Simulation summary

GaZr3N4 (space group Pm-3m); DFT (r2SCAN); volume 11.8 Å³ per atom
Ga₂U (space group P6/mmm, #191); DFT (r2SCAN); volume 21.3 Å³ per atom [lab value: volume 20.52 Å³/atom (diffraction)]
Be₂Ge₂As₃P (space group C2, #5); r2SCAN+rVV10; volume 19.0 Å³ per atom
urea (CH4ON2) (space group P-421m); r2SCAN+rVV10; volume 8.7 Å³ per atom [lab value: volume 9.14 Å³/atom (123 K, diffraction)]
hexagonal Laves phase Be₂Mo; r2SCAN+rVV10; volume 10.3 Å³ per atom
Ir₄Sc₅Si₁₀ (space group P4/mbm, #127); DFT (r2SCAN); volume 16.4 Å³ per atom
YHfPt6 (space group P4/mmm); DFT (r2SCAN); volume 16.6 Å³ per atom
Er2TeSe (space group R3m); r2SCAN+rVV10; volume 25.1 Å³ per atom